Calculated properties

Compound & Symmetry & Case & Functional & Atomic volume [Å3/atom] & experiment \\
\hline
CsLiCu2Br4 & I222, #23 & - & MACE-MPA-0+D3(BJ) (machine-learned potential) & 31.3 & - \\
β-ZrSi & Cmcm & +2% biaxial strain in the (010) plane & OFR2 & 17.9 & unstrained ZrSi (Cmcm): volume = 17.49 Å³/atom (diffraction) \\
Na2AgCl3 & Immm, #71 & (001)-plane biaxial strain: +1% & r2SCAN+rVV10 & 21.5 & - \\
Rh2SnPb3 & Pn-3m & - & r2SCAN & 23.5 & - \\
Cd2GeSe4 & I-42m, #121 & - & PET-MAD-S 1.6 (machine-learned potential) & 28.7 & - \\
gallium monophosphide & - & - & LDA & 20.1 & volume = 20.24 Å³/atom (diffraction) \\
Sb2Te3 & P21/m & - & LDA & 33.3 & Sb2Te3 (R-3m): volume = 31.24 Å³/atom (diffraction) \\
InMnGaF6 & P312, #149 & - & PET-OMat-S (machine-learned potential) & 17.3 & - \\